Relaxed structures from a DFT study of As on N's site in Si3N4 (P63/m); 6h N site, As relaxed off the site

They can include metastable forms, forms that only their symmetry keeps from distorting, and reference structures, such as a clean host or a free molecule. Many lattices were held, and may come from another functional.

A supercell with the defect (1 As, 47 N and 36 Si atoms, charge -2), relaxed in r2SCAN:
84
Lattice="3.8027 -6.5864 5.8111 -7.6053 0 5.8111 -3.8027 -6.5864 -5.8111" pbc="T T T"
N -6.181 -6.353 -2.259
N -2.809 -8.682 -2.191
N -2.417 -4.605 -2.07
Si -3.99 -3.856 -2.052
N -1.187 -10.762 -1.033
Si -3.615 -9.251 -0.752
N -8.836 -6.854 -0.807
Si -6.215 -5.441 -0.791
N -5.182 -8.515 -0.749
N -1.405 -6.771 -0.715
Si -1.569 -5.052 -0.663
N -1.365 -2.006 -0.723
N -4.808 -4.444 -0.641
Si -0.946 -10.392 0.727
N -7.581 -8.795 0.693
N -0.135 -8.773 0.743
N -2.814 -8.729 0.725
Si -6.01 -8.088 0.706
Si -8.936 -7.718 0.717
Si -1.424 -7.676 0.747
N -6.211 -6.37 0.708
N -3.829 -2.272 0.74
Si -2.24 -1.589 0.721
N -2.408 -4.622 0.781
Si -4.018 -3.971 0.78
Si -2.376 -11.882 1.984
N -3.863 -10.964 2.154
Si -3.616 -9.27 2.189
N -5.177 -8.522 2.169
N -8.827 -6.832 2.235
N -1.427 -6.767 2.211
Si -6.251 -5.448 2.177
Si 1.413 -5.438 2.219
Si -1.555 -5.044 2.217
N -4.834 -4.458 2.209
N -7.621 -4.384 2.203
N 0.033 -4.377 2.189
Si -7.436 -2.665 2.18
Si 0.232 -2.654 2.171
N -1.373 -2.013 2.163
Si -9.19 -5.12 2.31
N -1.186 -10.751 2.49
N -6.242 -11.251 3.516
Si -7.791 -10.479 3.509
N -7.564 -8.779 3.595
N -2.848 -8.699 3.65
Si -6.006 -8.098 3.63
Si -1.397 -7.741 3.648
N -6.187 -6.38 3.65
N -2.433 -4.636 3.637
Si -4.004 -3.938 3.623
N -6.592 -2.167 3.62
N -3.773 -2.238 3.577
Si -2.204 -1.471 3.592
Si -5.14 -1.2 3.583
N 0.014 -8.728 3.721
Si 1.592 -8.041 3.668
Si -8.945 -7.765 3.659
N 1.446 -6.337 3.683
Si -5.369 -11.724 4.936
N -3.808 -10.976 5.051
Si -3.631 -9.26 5.09
N -5.237 -8.599 5.109
N -1.436 -6.804 5.094
Si -6.217 -5.45 5.111
Si -1.593 -5.082 5.073
N -7.58 -4.387 5.119
N -4.827 -4.418 5.056
N -0.057 -4.363 5.068
Si -7.376 -2.664 5.09
Si 1.42 -5.295 5.258
As -6.895 -11.869 6.528
N -2.814 -8.77 6.539
Si -1.376 -7.779 6.52
N 1.299 -6.512 6.523
N -2.451 -4.645 6.491
Si -4.006 -3.913 6.48
N -6.547 -2.156 6.531
Si -6.128 -8.167 6.556
N -6.216 -6.412 6.558
Si -1.594 -5.103 7.913
N -4.813 -4.404 7.887
N -5.235 -8.583 7.999
N -1.414 -6.828 7.954

A supercell with the defect (1 As, 119 N and 90 Si atoms, charge -2), relaxed in r2SCAN:
210
Lattice="0 -13.1728 0 -11.408 -6.5864 0 0 0 -14.5277" pbc="T T T"
As -10.715 -18.465 -13.801
N -6.62 -15.36 -13.801
Si -9.939 -14.757 -13.801
Si -5.194 -14.348 -13.801
N -2.517 -13.09 -13.801
N -10.029 -12.995 -13.801
N -6.274 -11.239 -13.801
Si -7.826 -10.503 -13.801
Si -0.959 -10.385 -13.801
N -7.599 -8.799 -13.801
N -0.146 -8.759 -13.801
N -10.366 -8.748 -13.801
N -2.826 -8.717 -13.801
Si -6.022 -8.105 -13.801
Si -8.954 -7.721 -13.801
Si -1.439 -7.659 -13.801
N -6.199 -6.377 -13.801
N -2.435 -4.612 -13.801
Si -4.04 -3.954 -13.801
N -3.847 -2.258 -13.801
Si -2.252 -1.58 -13.801
Si -2.393 -11.875 -12.53
Si -7.433 -15.849 -12.352
N -9.039 -15.177 -12.356
N -5.25 -13.395 -12.355
Si -10.034 -12.024 -12.358
Si -5.415 -11.67 -12.356
N -11.402 -10.965 -12.351
Si -11.194 -9.242 -12.352
N -7.621 -17.567 -12.324
N -8.636 -11.001 -12.347
N -3.877 -10.952 -12.343
Si -3.618 -9.26 -12.332
N -5.195 -8.537 -12.344
N -8.83 -6.849 -12.278
N -1.438 -6.749 -12.329
Si -6.242 -5.445 -12.338
Si -1.594 -5.031 -12.34
N -4.829 -4.439 -12.335
N -1.387 -2.006 -12.349
Si -9.191 -18.306 -12.217
N -1.191 -10.752 -12.041
N -3.807 -15.358 -10.9
N -6.605 -15.348 -10.902
Si -9.816 -14.674 -10.885
Si -5.192 -14.326 -10.904
N -9.985 -12.951 -10.894
N -2.388 -12.927 -10.949
N -6.248 -11.244 -10.89
Si -7.814 -10.533 -10.889
N -10.385 -8.749 -10.891
N -2.83 -8.686 -10.882
Si -6.012 -8.114 -10.884
Si -8.943 -7.783 -10.861
Si -1.395 -7.722 -10.888
N -6.189 -6.388 -10.876
N -2.429 -4.595 -10.885
Si -4.014 -3.897 -10.897
Si -2.218 -1.456 -10.92
N -10.025 -17.789 -10.784
N -11.398 -15.31 -10.813
Si -0.191 -10.444 -10.777
N -7.583 -8.831 -10.846
Si -2.398 -12.007 -9.492
Si -5.377 -11.654 -9.45
N -1.381 -1.947 -9.453
Si -9.176 -18.256 -9.386
Si -7.39 -15.849 -9.441
N -8.964 -15.127 -9.435
N -5.216 -13.381 -9.444
Si -10.034 -12.009 -9.441
N -8.627 -11.006 -9.431
N -3.794 -10.966 -9.445
N -1.005 -10.985 -9.353
Si -3.589 -9.252 -9.44
Si -11.212 -9.242 -9.448
N -5.182 -8.566 -9.43
N -8.984 -6.809 -9.416
N -1.41 -6.772 -9.429
Si -6.207 -5.434 -9.434
Si -1.594 -5.053 -9.439
N -7.588 -4.396 -9.415
N -4.813 -4.404 -9.438
N -0.003 -4.377 -9.442
N -10.011 -17.785 -7.954
N -11.394 -15.363 -7.963
N -3.797 -15.36 -7.988
N -6.574 -15.35 -7.99
Si -9.808 -14.685 -7.986
Si -5.177 -14.322 -7.993
N -10.006 -12.962 -7.989
N -2.403 -12.953 -8.001
N -6.221 -11.209 -7.992
Si -7.806 -10.51 -7.989
Si -0.194 -10.498 -7.952
N -10.395 -8.76 -7.988
N -7.601 -8.795 -7.973
N -2.781 -8.746 -7.986
Si -6.011 -8.115 -7.985
Si -8.98 -7.758 -7.978
Si -1.372 -7.736 -7.988
N -6.176 -6.387 -7.983
N -2.424 -4.603 -7.985
Si -4.005 -3.899 -7.99
Si -2.21 -1.495 -7.999
Si -9.167 -18.248 -6.537
Si -7.38 -15.847 -6.537
N -8.958 -15.128 -6.537
N -5.211 -13.376 -6.537
Si -10.029 -12.013 -6.537
Si -2.419 -12.017 -6.537
Si -5.384 -11.65 -6.537
N -8.617 -11.009 -6.537
N -3.797 -10.97 -6.537
N -1.016 -11.001 -6.537
Si -11.208 -9.252 -6.537
Si -3.583 -9.257 -6.537
N -5.174 -8.564 -6.537
N -8.996 -6.801 -6.537
N -1.404 -6.783 -6.537
Si -6.202 -5.434 -6.537
Si -1.59 -5.062 -6.537
N -7.581 -4.394 -6.537
N -4.809 -4.406 -6.537
N 0 -4.384 -6.537
N -1.377 -1.953 -6.537
N -10.011 -17.785 -5.12
N -11.394 -15.363 -5.111
N -3.797 -15.36 -5.086
N -6.574 -15.35 -5.085
Si -9.808 -14.685 -5.088
Si -5.177 -14.322 -5.081
N -10.006 -12.962 -5.085
N -2.403 -12.953 -5.073
N -6.221 -11.209 -5.082
Si -7.806 -10.51 -5.085
Si -0.194 -10.498 -5.122
N -10.395 -8.76 -5.086
N -7.601 -8.795 -5.101
N -2.781 -8.746 -5.089
Si -6.011 -8.115 -5.089
Si -8.98 -7.758 -5.096
Si -1.372 -7.736 -5.086
N -6.176 -6.387 -5.091
N -2.424 -4.603 -5.089
Si -4.005 -3.899 -5.084
Si -2.21 -1.495 -5.075
Si -9.177 -18.256 -3.689
N -1.005 -10.985 -3.721
N -8.984 -6.809 -3.658
N -7.588 -4.396 -3.66
Si -7.39 -15.849 -3.634
N -8.964 -15.127 -3.639
N -5.216 -13.381 -3.63
Si -10.034 -12.009 -3.633
Si -2.398 -12.007 -3.582
Si -5.377 -11.654 -3.624
N -8.627 -11.006 -3.643
N -3.794 -10.966 -3.63
Si -3.589 -9.252 -3.634
Si -11.212 -9.242 -3.626
N -5.182 -8.566 -3.645
N -1.41 -6.772 -3.645
Si -6.207 -5.434 -3.64
Si -1.594 -5.053 -3.635
N -4.814 -4.404 -3.636
N -0.003 -4.377 -3.633
N -1.381 -1.947 -3.621
N -10.025 -17.79 -2.29
N -11.398 -15.31 -2.261
Si -0.191 -10.444 -2.297
N -3.807 -15.358 -2.174
N -6.605 -15.348 -2.172
Si -9.817 -14.674 -2.19
Si -5.192 -14.326 -2.17
N -9.985 -12.951 -2.18
N -6.248 -11.244 -2.184
Si -7.814 -10.533 -2.185
N -7.583 -8.831 -2.228
N -10.385 -8.749 -2.183
N -2.83 -8.686 -2.192
Si -6.012 -8.114 -2.19
Si -8.943 -7.783 -2.213
Si -1.395 -7.722 -2.186
N -6.189 -6.388 -2.199
N -2.429 -4.595 -2.189
Si -4.014 -3.897 -2.177
Si -2.218 -1.456 -2.154
N -2.388 -12.927 -2.125
N -1.191 -10.752 -1.033
Si -9.191 -18.306 -0.857
N -7.621 -17.567 -0.751
N -8.83 -6.849 -0.796
Si -7.433 -15.849 -0.723
N -9.039 -15.177 -0.719
N -5.25 -13.395 -0.719
Si -10.034 -12.024 -0.716
Si -5.415 -11.67 -0.718
N -11.402 -10.965 -0.722
N -8.636 -11.001 -0.727
N -3.877 -10.952 -0.731
Si -3.618 -9.26 -0.742
Si -11.194 -9.242 -0.722
N -5.195 -8.537 -0.73
N -1.438 -6.749 -0.745
Si -6.242 -5.445 -0.736
Si -1.594 -5.031 -0.734
N -4.829 -4.439 -0.739
N -1.387 -2.006 -0.725
Si -2.393 -11.875 -0.544

A supercell with the defect (1 As, 47 N and 36 Si atoms, charge -2), relaxed in HSE06:
84
Lattice="3.7991 -6.5802 5.8041 -7.5982 0 5.8041 -3.7991 -6.5802 -5.8041" pbc="T T T"
N -6.178 -6.34 -2.254
N -2.807 -8.665 -2.186
N -2.419 -4.591 -2.064
N -1.191 -10.742 -1.027
N -8.832 -6.835 -0.804
Si -6.215 -5.429 -0.788
Si -3.609 -9.238 -0.748
N -5.176 -8.5 -0.745
N -1.406 -6.755 -0.711
Si -1.571 -5.036 -0.659
N -1.366 -1.998 -0.72
N -4.808 -4.432 -0.637
Si -0.957 -10.371 0.729
N -7.578 -8.776 0.694
N -0.138 -8.758 0.745
N -2.808 -8.718 0.727
Si -6.007 -8.074 0.709
Si -8.933 -7.696 0.719
Si -1.422 -7.66 0.749
N -6.209 -6.357 0.71
N -3.829 -2.262 0.742
Si -2.24 -1.582 0.724
N -2.41 -4.608 0.784
Si -4.02 -3.959 0.782
Si -2.377 -11.867 1.987
N -3.862 -10.948 2.154
Si -3.61 -9.257 2.189
N -5.172 -8.507 2.168
N -8.823 -6.813 2.236
N -1.428 -6.751 2.211
Si -6.252 -5.436 2.177
Si 1.407 -5.426 2.22
Si -1.558 -5.029 2.218
N -7.618 -4.371 2.203
N -4.835 -4.446 2.209
N 0.03 -4.365 2.189
Si -7.43 -2.654 2.18
Si 0.231 -2.644 2.171
N -1.373 -2.005 2.164
Si -9.185 -5.104 2.311
N -1.19 -10.733 2.489
N -6.239 -11.23 3.514
Si -7.788 -10.46 3.508
N -7.559 -8.762 3.592
N -2.847 -8.682 3.649
Si -6.001 -8.084 3.628
Si -1.398 -7.724 3.646
N -6.185 -6.367 3.648
N -2.435 -4.623 3.635
Si -4.006 -3.925 3.621
N -6.587 -2.157 3.618
N -3.772 -2.228 3.576
Si -2.204 -1.464 3.592
Si -5.137 -1.189 3.581
N 0.01 -8.711 3.719
Si 1.588 -8.027 3.666
Si -8.938 -7.749 3.658
N 1.441 -6.324 3.682
Si -0.192 -10.424 3.758
Si -5.368 -11.701 4.932
N -3.807 -10.957 5.048
Si -3.629 -9.243 5.087
N -5.234 -8.582 5.106
N -1.439 -6.788 5.09
Si -6.216 -5.439 5.108
Si -1.596 -5.068 5.07
N -7.576 -4.375 5.116
N -4.828 -4.407 5.053
N -0.06 -4.354 5.065
Si -7.37 -2.654 5.086
Si 1.415 -5.285 5.253
As -6.895 -11.849 6.523
N -2.813 -8.753 6.534
Si -1.376 -7.763 6.515
N 1.299 -6.498 6.518
N -2.454 -4.63 6.485
Si -4.008 -3.898 6.475
N -6.544 -2.144 6.526
Si -6.125 -8.152 6.55
N -6.215 -6.399 6.554
N -1.417 -6.813 7.947
Si -1.597 -5.089 7.906
N -4.813 -4.392 7.881
N -5.232 -8.566 7.992

A supercell with the defect (1 As, 47 N and 36 Si atoms, charge -2), relaxed in PBEsol:
84
Lattice="3.8129 -6.6042 5.8211 -7.6259 0 5.8211 -3.8129 -6.6042 -5.8211" pbc="T T T"
N -6.199 -6.37 -2.267
N -2.81 -8.685 -2.196
N -2.439 -4.601 -2.076
N -1.22 -10.762 -1.034
Si -3.606 -9.277 -0.754
N -8.853 -6.847 -0.806
Si -6.247 -5.458 -0.791
N -5.183 -8.537 -0.747
N -1.406 -6.77 -0.714
Si -1.581 -5.044 -0.665
N -1.365 -2.016 -0.723
N -4.837 -4.453 -0.64
Si -0.981 -10.397 0.731
N -7.605 -8.805 0.696
N -2.794 -8.763 0.729
N -0.13 -8.795 0.748
Si -6.021 -8.113 0.711
Si -8.958 -7.711 0.721
N -6.234 -6.389 0.711
N -3.845 -2.276 0.744
Si -2.246 -1.606 0.725
Si -1.412 -7.68 0.751
N -2.425 -4.619 0.785
Si -4.046 -3.978 0.786
Si -2.39 -11.924 1.996
N -3.875 -10.993 2.162
Si -3.607 -9.298 2.199
N -5.177 -8.545 2.173
N -8.842 -6.824 2.24
N -1.428 -6.766 2.218
Si -6.288 -5.465 2.184
Si 1.409 -5.452 2.227
Si -1.565 -5.037 2.224
N -4.867 -4.465 2.217
N -7.651 -4.385 2.207
N 0.033 -4.381 2.195
Si -7.446 -2.664 2.188
Si 0.244 -2.655 2.176
N -1.373 -2.025 2.17
Si -9.234 -5.109 2.301
N -1.22 -10.754 2.5
N -6.272 -11.267 3.53
Si -7.825 -10.494 3.517
N -7.583 -8.792 3.6
Si -6.014 -8.122 3.637
N -2.451 -4.635 3.646
Si -4.032 -3.939 3.631
N -6.601 -2.161 3.629
N -3.782 -2.236 3.587
Si -2.205 -1.479 3.602
Si -5.146 -1.184 3.593
N -2.85 -8.706 3.663
N 0.012 -8.74 3.732
Si 1.6 -8.063 3.678
Si -8.961 -7.765 3.667
Si -1.397 -7.744 3.657
N -6.208 -6.398 3.66
N 1.451 -6.352 3.698
Si -0.203 -10.458 3.771
Si -5.401 -11.731 4.963
N -3.824 -10.997 5.065
Si -3.631 -9.278 5.104
N -5.247 -8.623 5.123
N -1.439 -6.804 5.107
Si -6.245 -5.466 5.124
Si -1.606 -5.078 5.087
N -7.603 -4.391 5.13
N -4.856 -4.422 5.068
N -0.059 -4.373 5.078
Si -7.384 -2.666 5.101
Si 1.416 -5.316 5.266
As -6.965 -11.928 6.542
Si -1.372 -7.784 6.535
N 1.297 -6.536 6.536
N -2.47 -4.639 6.506
Si -4.032 -3.907 6.493
N -6.556 -2.149 6.544
N -2.813 -8.782 6.555
Si -6.141 -8.19 6.57
N -6.239 -6.43 6.575
Si -1.608 -5.1 7.932
N -4.841 -4.406 7.903
N -5.244 -8.604 8.017
N -1.418 -6.829 7.971
